Crystal; Symmetry; Case; Functional; Result; observed
AlGaSb2; R3m; temperature: 300, carriers: holes, doping: 19; strained cells' stresses (r²SCAN+rVV10); longitudinal modulus, as AMSET was given it 101 GPa; -
Pd3Ge2; Cmcm; -; r²SCAN; bulk modulus 151 GPa; -
Th5Gd; Cmmm; -; r²SCAN; "shear modulus 35 GPa; Young's modulus 85 GPa"; -
V5Ge; P-3c1; -; r²SCAN; volume 13.3 Å³ per atom; -
MgFeIr; Imma; (100) surface; r²SCAN; surface energy 1.81 J/m²; -
Li3In2; R-3m; -; r²SCAN; volume 18.9 Å³ per atom; volume = 19.18 Å³/atom (diffraction)
Ta3Se4; P6_3/m; -; r²SCAN; "shear modulus 50 GPa; Young's modulus 126 GPa"; -
Sr6YSc(BO3)6; R-3; -; r²SCAN; magnetic moment 0.00 μB per atom; -
CdRb2O2; Pbcn; -; r²SCAN; volume 21.2 Å³ per atom; -
Sn4Ga8Mg4AsN15; Cm; -; r²SCANh; calculated band gap 1.22 eV; -
SnCd2SiP4; I-4; Cd-site Cu; the study of a defect (r²SCAN, against HSE06's band edges); defect's formation energy in mid-gap, under the growth that favours it 0.32 eV; -
Sn15MnNi16O48; R3; -; r²SCAN+U; "shear modulus 83 GPa; Young's modulus 217 GPa"; -
ZnBaO2; P3_121; -; HSE06; formation energy -2.11 eV per atom; -
BiCsO2 (010); C2/c; -; r²SCAN; surface energy 0.14 J/m²; -
Sn2Be2AsP3; C2; P-site Ge; r²SCAN, against HSE06's band edges; "defect's acceptor level, above the valence-band top 0.27 eV; defect's deepest level, from the nearer band edge 0.27 eV"; -
Au4V; I4/m; -; r²SCAN; "density 16.33 g/cm³; energy above competing phases 19 meV/atom; cohesive energy 3.73 eV/atom; states at Fermi level 0.41 per eV per atom"; -
YB; R-3m; -; r²SCAN+D4; formation energy -0.43 eV per atom; -
Nb8Co8BeSr15O48; P1; -; r²SCAN+U; volume 11.7 Å³ per atom; -
Sc4Ti3O12; P-1; interstitial S; the study of a defect in HSE06 (with r²SCAN's lattice and size correction); "defect's donor level by HSE06, below the conduction-band bottom 1.65 eV; defect's acceptor level by HSE06, above the valence-band top 3.32 eV; defect's deepest level by HSE06, from the nearer band edge 1.65 eV"; -
CdCuAgSiTe4; I-4; -; r²SCAN+rVV10; energy above competing phases 6 meV/atom; -
BaCs2P2O7; P2_1/c; -; r²SCAN+rVV10; magnetic moment 0.00 μB per atom; -
zinc-blende HgTe (210); -; -; r²SCAN+rVV10; surface energy 0.35 J/m²; -
wolframite-type MoMgO4; -; -; HSE06; "calculated least direct gap 4.10 eV; calculated band gap with spin-orbit coupling 4.09 eV; density 4.70 g/cm³; energy above competing phases 40 meV/atom"; MoMgO4 (C2/m): band gap = 4.97 eV (single crystal, optical absorption edge), optical gap = 4.97 eV (the energy at which the edge's Urbach tails converge, from 100 to 500 K, by optical absorption, on a single crystal)
TiNi3Al2; P-3m1; -; r²SCAN; "density 6.28 g/cm³; energy above competing phases 11 meV/atom; cohesive energy 4.94 eV/atom; states at Fermi level 0.55 per eV per atom"; -